Simulation summary

CsTlTiF6 (P3m1) by PBEsol => a-axis lattice constant 6.018 Å, length of lattice vector c 5.111 Å, volumetric mass density 5.171 g/cm3, average distance from each atom to its closest neighbor 2.112 Å, shortest Tl–neighbor distance in the first coordination shell 2.820 Å, longest center-to-vertex distance in the Tl coordination polyhedron 3.015 Å
rosiaite (PbSb2O6), at 3 GPa by PBE => a-axis lattice constant 5.356 Å, length of lattice vector c 5.343 Å, volumetric mass density 6.839 g/cm3, average distance from each atom to its closest neighbor 2.076 Å, shortest O–neighbor distance in the first coordination shell 2.017 Å, longest center-to-vertex distance in the O coordination polyhedron 2.017 Å; vs experimental value: PbSb2O6 (P-31m) at ambient pressure: a = 5.301, c = 5.379 Å (diffraction)
SnGeSeTe (Pm), at 1 GPa by rev-vdW-DF2 => a-axis lattice constant 4.518 Å, length of lattice vector b 4.149 Å, length of lattice vector c 11.49 Å, volumetric mass density 6.134 g/cm3, average distance from each atom to its closest neighbor 2.726 Å, shortest Ge–neighbor distance in the first coordination shell 2.537 Å
AlSc2Ga3N6 (P3m1), +1% uniaxial strain along [0001] by PBEsol => a-axis lattice constant 3.041 Å, length of lattice vector c 14.85 Å, volumetric mass density 5.729 g/cm3, average distance from each atom to its closest neighbor 2.129 Å, shortest Ga–neighbor distance in the first coordination shell 2.121 Å, longest center-to-vertex distance in the Ga coordination polyhedron 2.158 Å